{"formula": "Nb₂CN", "sg": "Amm2", "xc": "PBE", "cell volume per atom [Å³/atom]": 11.1}
{"formula": "GaAl₂N₃", "sg": "P3m1", "xc": "PBE", "VRH shear modulus G [GPa]": 113.7, "isotropic Young's modulus in the Voigt–Reuss–Hill (VRH) scheme [GPa]": 283.5, "C11 [GPa]": 375.3, "C12 [GPa]": 109.4, "C13 [GPa]": 74.98}
{"formula": "wurtzite cadmium(II) telluride", "sg": "P6₃mc", "experimental value": "CdTe (F-43m): highest zone-centre phonon = 141 cm⁻¹ (Raman scattering)", "xc": "r2SCAN", "remark": "without LO-TO splitting", "highest phonon wavenumber at q = 0 (without LO–TO splitting) [cm^-1]": 142}
{"formula": "Ag₂AuSn", "sg": "Pm", "xc": "PBE", "cell volume per atom [Å³/atom]": 19.7}
{"formula": "Al₂AsSb", "sg": "R3m", "xc": "PBE", "lattice parameter a [Å]": 4.231, "c lattice constant [Å]": 20.76, "D_calc [g/cm³]": 3.879, "mean nearest-neighbour distance [Å]": 2.542, "shortest Sb–neighbor distance in the first coordination shell [Å]": 2.637, "maximum first-shell Sb–neighbour separation r_max [Å]": 2.689}
{"formula": "Sc2InAlO6", "sg": "P-6m2", "xc": "PBEsol", "E_f [eV atom⁻¹]": -2.87}
{"formula": "delafossite copper tantalum nitride", "sg": "R3̄m", "experimental value": "a = 3.136, c = 17.438 Å (powder)", "xc": "r2SCAN", "lattice parameter a [Å]": 3.143, "c lattice constant [Å]": 17.43, "D_calc [g/cm³]": 9.105, "mean nearest-neighbour distance [Å]": 1.912}
{"formula": "La₂YLuO₆", "sg": "Pm", "xc": "PBE", "remark": "doubtful", "hole eff. mass (directional harmonic avg.) [m_0]": 6.880}
{"formula": "alpha-CsCl", "sg": "Pm-3m", "case": "+0.5% biaxial strain in the (111) plane", "xc": "PBEsol", "strain energy per atom [meV per atom]": 0.168, "direction-averaged in-plane stress σ_ip (positive for tension) [GPa]": 0.162}
{"formula": "CdHgSSe", "sg": "P3m1", "xc": "MACE-MPA-0 (machine-learned potential)", "lowest zone-center optical phonon frequency (negative if imaginary) [cm^-1]": 30.78}
{"formula": "Hf₂Zr₄Ni₃Pt₃Ge₆", "sg": "P4̄m2", "case": "+2.25% [100]/[001] shear strain", "xc": "PBEsol", "conduction-band effective mass [m_0]": 0.60}
{"formula": "BiCuSeO", "sg": "P4/nmm", "case": "-1% (110) biaxial strain", "xc": "PBEsol", "strain energy per atom [meV per atom]": 1.661, "direction-averaged in-plane stress σ_ip (positive for tension) [GPa]": -1.462}
{"formula": "AlInGa₄P₄As₂", "sg": "Cm", "case": "+1% (100) biaxial strain", "xc": "PBEsol", "hole eff. mass (directional harmonic avg.) [m_0]": 0.181, "strain energy per atom [meV per atom]": 2.295, "direction-averaged in-plane stress σ_ip (positive for tension) [GPa]": 1.662}
{"formula": "orthorhombic zinc germanium dinitride", "sg": "Pna2₁", "experimental value": "volume = 11.40 Å³/atom (diffraction)", "xc": "MACE-MPA-0 (machine-learned potential)", "cell volume per atom [Å³/atom]": 11.8}
{"formula": "MgZn₆O₇", "sg": "C2/m", "xc": "rigid-ion Morse (force field)", "bulk modulus K [GPa]": 187}
{"formula": "Zr5C2N3", "sg": "R-3m", "case": "-0.75% biaxial strain in the (0001) plane", "xc": "PBEsol", "density of states N(E) averaged over approximately E_F ± 0.2 eV [states/eV per atom]": 0.255}
{"formula": "Ge₈S₃Se₅", "sg": "C2/m", "xc": "PBEsol", "cell volume per atom [Å³/atom]": 20.6}
{"formula": "Co2SiGe", "sg": "Pmc21", "case": "+0.8% uniaxial strain along [100]", "xc": "PBE", "cell volume per atom [Å³/atom]": 12.5}
{"formula": "YV2Fe5Co5", "sg": "Imm2", "xc": "PBE", "largest local magnetic moment (spin contribution) [μ_B]": 2.010}
{"formula": "RuCoNi2Si8", "sg": "P2/m", "case": "at 2.5 GPa", "xc": "PBE", "lattice parameter a [Å]": 6.717, "b lattice parameter [Å]": 3.807, "c lattice constant [Å]": 6.728, "D_calc [g/cm³]": 5.167, "mean nearest-neighbour distance [Å]": 2.326, "shortest Co–neighbor distance in the first coordination shell [Å]": 2.286}
{"formula": "molysite (iron trichloride)", "case": "uniaxially strained by +2% along [112̄0]", "experimental value": "unstrained FeCl3 (R-3): volume = 23.12 Å³/atom (diffraction)", "xc": "rVV10", "remark": "not the ground state", "cell volume per atom [Å³/atom]": 23.4}
{"formula": "TlCl", "sg": "Fm-3m", "case": "+2.25% uniaxial strain along [001]", "experimental value": "unstrained TlCl (Pm-3m): volume = 29.68 Å³/atom (diffraction)", "xc": "PET-OMAD-S (machine-learned potential)", "cell volume per atom [Å³/atom]": 32.2}
{"formula": "beta-Ti3Au", "sg": "Pm-3n", "case": "+2% biaxial strain in the (001) plane", "experimental value": "unstrained Ti3Au (A15, Pm-3n): band gap = 0 eV (a metal, no gap)", "xc": "LDA", "calculated bandgap energy [eV]": 0.00}
{"formula": "thallium tetrafluoroaluminate (TlAlF₄)", "sg": "C2/c", "xc": "PET-MAD-S 1.6 (machine-learned potential)", "relative energy E_rel (reference: I4/mcm structure) [meV per atom]": -3.79}